Task: estimate the DFT (PBEsol) result for Cd$_{2}$Zn$_{2}$S$_{3}$Te [P3m1].
Answer: volume 24.1 Å³ per atom

Q: What does r²SCAN+SOC give for Ga$_\text{Ge}$ in Hf$_{3}$Zr$_{2}$Ge$_{3}$ [P6$_{3}$/mcm] (1 out of 12)?
A: The density of states within about 0.4 eV of the Fermi level is 0.478 states/eV per atom.

Q: What does r²SCAN+D3(BJ) give for Bi$_\text{Zr}$ in Hf$_{3}$ZrS$_{7}$Te [P3m1] (1 out of 4)?
A: The substitution energy is 4.50 eV.

Task: estimate the DFT (PBEsol) result for Na$_{2}$NiFeF$_{7}$ [Imma] (remark: not the ground state).
Answer: lattice constant a 7.200 Å, lattice constant b 10.25 Å and lattice constant c 7.451 Å
In experiments on Na2NiFeF7 (Imma), a = 7.234 Å (on the paper's own axes).

Task: estimate the DFT-LDA result for TiTaRu$_{2}$ [Cmmm].
Answer: density of states within about 0.4 eV of the Fermi level 1.072 states/eV per atom

Q: What does LDA+U give for a (110)-oriented surface of CaV$_{3}$O$_{8}$ [C2/m] (14.0 Å thick film) (remark: doubtful: it includes the strain energy of another functional's geometry)?
A: The surface energy is 1.28 J/m².

Q: What does DFT (PBEsol) give for Hf$_\text{Ti}$ (site 4 of 5) in Ti$_{5}$GeSi$_{2}$ [Ama2] (1 out of 20)?
A: The lattice constant a is 5.109 Å, the lattice constant b is 7.427 Å, the lattice constant c is 12.97 Å, the mean distance from the doped site to its 15 nearest neighbours is 3.017 Å and the change in volume per atom is 0.877 %.

Task: estimate the TM result for Va$_\text{Au}^{×}$ (site 1 of 3) in Sr$_{2}$Au$_{4}$Ge$_{3}$As [P$\bar{4}$m2] (cell size N$_{atoms}$ = 30).
Answer: density of states within about 0.4 eV of the Fermi level 0.409 states/eV per atom

Q: What does HSE06 hybrid DFT give for Ba substituting for K (site 3 of 3) in K3TaNb2O9 [Pm] (1 in 6)?
A: The calculated widest gap near the Fermi level is 2.637 eV and the calculated gap between filled and empty levels is 0.000 eV.

Q: What does PET-OMAD-S (machine-learned potential) give for Hf2CuAuZn8 [Immm]?
A: The energy of formation is -0.20 eV per atom.

Q: What does DFT (PBEsol) give for a (010)-oriented surface of Ni$_{7}$Zn$_{3}$ [C2/m] (3.6 Å thick film)?
A: The surface energy is 2.16 J/m².

Task: estimate the DFT (PBEsol) result for a (110) film of RhNiCuGa (about 8 Å thick, with Ag for the outermost Cu) (remark: doubtful).
Answer: density of states within about 0.2 eV of the Fermi level 0.720 states/eV per atom